DFT results

Task: estimate the r2SCAN result for Ti3Pd2PtGe2Si (Amm2, no. 38) (+3% uniaxial strain along [001]).
Answer: calculated band gap 0.0 eV

Task: estimate the PBEsol result for SiC2N4 (Pn-3m, no. 224) (+3% biaxial strain in the (001) plane, other dimensions held).
Answer: electron effective mass 1.16 electron masses

Q: What does PET-OMat-S (machine-learned potential) give for Y3Li4Ge4 (Immm)?
A: The lowest optical phonon at the zone centre (negative if imaginary) is 67.57 cm⁻¹.

Task: estimate the OFR2 result for LaCu3As2 (P-3m1, no. 164) (on the lattice of LaCu3P2).
Answer: density of states within about 0.2 eV of the Fermi level 0.090 states/eV per atom

Experimentally, unstrained UCdO4 (Cmmm) has a volume of 14.09 Å³/atom (diffraction).
Q: What does mBEEF give for UCdO4 (R-3m, no. 166) (+4.5% biaxial strain in the (0001) plane)?
A: The volume is 13 Å³ per atom.

Q: What does MN15-L give for Zr2IrNi3Si4 (P-4m2, no. 115) (+0.5% biaxial strain in the (001) plane)?
A: The calculated band gap is 0.0 eV.

Task: estimate the HSE06+BSE result for BeCu2F4 (I-42m, no. 121).
Answer: median energy of the optical transitions 6.890 eV

Task: estimate the r2SCAN-L result for MnFePd2 (I4/mmm, no. 139) (on the lattice of TiFePd2).
Answer: density of states within about 0.2 eV of the Fermi level 0.812 states/eV per atom, mean Fermi velocity 3.041 10⁵ m/s, spin polarisation near the Fermi level -66.03 % and largest spin moment on one atom 3.883 μB

Q: What does LDA (VWN) give for Li2ThBi2 (P-3m1)?
A: The hole mass (harmonic mean over directions) is 0.275 m_e.

Task: estimate the r2SCAN result for Cd5Sn3 (P4/mmm, no. 123).
Answer: volume 24 Å³ per atom

Q: What does LDA give for Fe2Pt3Ni2 (Cm, no. 8)?
A: The density of states within about 0.2 eV of the Fermi level is 1.145 states/eV per atom, the spin polarisation near the Fermi level is -36.76 % and the largest spin moment on one atom is 2.766 μB.

Task: estimate the r2SCAN result for PdNiPtSi2 (Pmc21) (-1.2% biaxial strain in the (100) plane).
Answer: longest distance from Si to its first shell of neighbours 2.951 Å and strain normal to the (100) plane 1.825 %

Q: What does r2SCAN give for Pd4In3 (R-3, no. 148) (+2.25% uniaxial strain along [1-100])?
A: The density of states within about 0.4 eV of the Fermi level is 0.349 states/eV per atom, the energy relative to the unstrained cell is 1.455 meV/atom and the uniaxial stress, positive in tension is 0.409 GPa.

Task: estimate the PBEsol result for Ag3GeS4 (Pmn21, no. 31).
Answer: density of states within about 0.4 eV of the Fermi level 0.558 states/eV per atom

Q: What does PBEsol give for Ru2RhNiAl4 (P4mm, no. 99)?
A: The density of states within about 0.2 eV of the Fermi level is 0.483 states/eV per atom, the shear modulus (Hill average) is 110.7 GPa, the Young's modulus (Hill average) is 281.0 GPa, the elastic constant C11 is 318.8 GPa, the elastic constant C12 is 149.5 GPa and the elastic constant C13 is 136.4 GPa.

Task: estimate the HSE06 result for Ti4CoCu8Al3 (P4/mmm, no. 123) (-0.8% biaxial strain in the (001) plane).
Answer: calculated band gap 0.0 eV

Task: estimate the PET-OMat-S (machine-learned potential) result for Au3CoSn3 (R-3, no. 148).
Answer: formation energy 0.0 eV per atom

Q: What does PBEsol give for Ni5Si (P-62m)?
A: The volume is 10 Å³ per atom.

Q: What does rSCAN give for Ti3AuIn2 (P4/mmm) (+1.5% biaxial strain in the (001) plane)?
A: The density of states within about 0.2 eV of the Fermi level is 0.865 states/eV per atom.

Task: estimate the OFR2 result for FeBr4 (I-42m).
Answer: magnetic moment 0.8 μB per atom

Q: What does LDA (VWN) give for S (I4/mmm, no. 139)?
A: The density of states within about 0.2 eV of the Fermi level is 0.328 states/eV per atom and the mean Fermi velocity is 8.754 10⁵ m/s.

Q: What does HSE06@PBE give for Cd2ZnS2Se (P3m1, no. 156) (at 1.5 GPa)?
A: The calculated smallest direct gap is 1.608 eV.

Task: estimate the r2SCAN+rVV10 result for MoPt2Se5Te (Cm, no. 8) (-0.75% uniaxial strain along [010]).
Answer: calculated band gap 0.2 eV

Q: What does mBEEF give for Ca2BiNbO6 (C2/m)?
A: The calculated smallest direct gap is 2.341 eV.

Task: estimate the GLLB-SC result for Ge4SeTe3 (Pmc21, no. 26).
Answer: calculated smallest direct gap 0.863 eV

Q: What does PET-OMat-S (machine-learned potential) give for Co2Ag2Ni (I4mm, no. 107) (remark: without LO-TO splitting)?
A: The highest zone-center phonon is 243 cm⁻¹.

Q: What does GW (G0W0 from r2SCAN) give for Mg3BN3 (P4/mmm) (+0.75% biaxial strain in the (100) plane)?
A: The calculated smallest direct gap is 1.954 eV.

In experiments on C5FeO5 (C2/c) at ambient pressure, the volume is 16.01 Å³/atom (diffraction).
Task: estimate the r2SCAN+D3(BJ) result for C5FeO5 (C2/c, no. 15) (at 1 GPa).
Answer: volume 14 Å³ per atom

Task: estimate the HSE06+D3 result for C6H7N3OS (P21/c, no. 14) (at 1 GPa).
Answer: calculated smallest direct gap 3.338 eV

Task: estimate the rev-vdW-DF2 result for Zr2VW3 (P4/mmm, no. 123).
Answer: density of states within about 0.2 eV of the Fermi level 1.338 states/eV per atom

Q: What does PET-OMat-S (machine-learned potential) give for Mg2Pt9Ir (P4/mmm, no. 123)?
A: The volume is 15 Å³ per atom.

Task: estimate the r2SCAN result for WRu3 (Imm2, no. 44).
Answer: lattice constant a 2.747 Å, lattice constant b 8.685 Å, lattice constant c 4.741 Å, density 14.30 g/cm³, mean distance to the nearest neighbour 2.669 Å and shortest distance from Ru to its first shell of neighbours 2.665 Å